First-principles data

[MACE-MPA-0 (machine-learned potential)] ordered Hg0.5Zn0.5S [R3m, rhombohedral]: elastic constant C44 = 19.06 GPa, Poisson's ratio (Hill average) = 0.332, longitudinal speed of sound in a polycrystal = 3.839 km/s, transverse speed of sound in a polycrystal = 1.924 km/s, elastic Debye temperature = 224.3 K
[MACE-MPA-0 (machine-learned potential)] ordered Ba0.5Sr0.5Hf0.5Ti0.5O3 [P42/mmc, tetragonal]: elastic constant C44 = 98.91 GPa
[PBEsol] B2 AgZn: elastic constant C44 = 66.69 GPa, Poisson's ratio (Hill average) = 0.391 [experiment: C44 = 54.8 GPa (ultrasonic pulse-echo data of Matsuo 1980)]
[SevenNet-0 (machine-learned potential)] ScAl3O6 (scandium aluminum oxide) [R3, rhombohedral]: elastic constant C44 = 104.3 GPa, Poisson's ratio (Hill average) = 0.277, longitudinal speed of sound in a polycrystal = 9.413 km/s, transverse speed of sound in a polycrystal = 5.232 km/s, elastic Debye temperature = 820.5 K
[bond-order (force field)] wurtzite GaAs [P63mc, hexagonal]: elastic constant C44 = 37.56 GPa
[PET-OMAD-S (machine-learned potential)] wurtzite ZnS: elastic constant C44 = 29.40 GPa [experiment: C44 = 28.6 GPa]
[MACE-MPA-0 (machine-learned potential)] AlFeO3 [R3c] (remark: not the ground state): elastic constant C44 = 81.20 GPa, Poisson's ratio (Hill average) = 0.296, longitudinal speed of sound in a polycrystal = 8.255 km/s, transverse speed of sound in a polycrystal = 4.447 km/s, elastic Debye temperature = 694.0 K
[EAM (force field)] FePd3Co3Al [P-4m2]: elastic constant C44 = 77.23 GPa